Calculated properties

crystal	space group	system	measured	method	remark	result
BaTiO3	Amm2	+1.5% uniaxial strain along [001]	BaTiO3 (P4mm): band gap = 3.2 eV (undoped)	DFT-PBEsol	-	calculated energy gap 2.2 eV
body-centered cubic Na	-	-	volume = 37.98 Å³/atom (78 K, diffraction)	DFT-r2SCAN	-	volume 38 Å³ per atom
Li2AuBi	F-43m	at 2.5 GPa	-	rSCAN	-	density of states within about 0.2 eV of the Fermi energy 0.096 states/eV per atom
GeRu4Si3	R3, rhombohedral	+4.5% biaxial strain in the (11-20) plane, other dimensions held	-	HSEsol	doubtful: the step to a band edge, which was taken from another method's bands, may not hold here	calculated minimum direct energy gap 0.549 eV
SbNbCl8	C2/m	-	-	DFT-PBE	-	density of states within about 0.2 eV of the Fermi energy 0.271 states/eV per atom
Ge2N2O	Cmc21, orthorhombic	-3.6% biaxial strain in the (100) plane, other dimensions held	-	HSE06@PBE	-	calculated minimum direct energy gap 4.435 eV
Hf2MoSi4Ti	Pmmm, orthorhombic	at 16 GPa	-	SCAN	-	calculated energy gap 0.0 eV
CoRu2	Fm-3m	on the lattice of CoCu2	-	optB86b-vdW	-	density of states within about 0.2 eV of the Fermi energy 1.526 states/eV per atom; average vF 3.245 10⁵ m/s; spin polarization ratio near the Fermi energy -15.47 %; maximum local spin moment 0.820 μ_B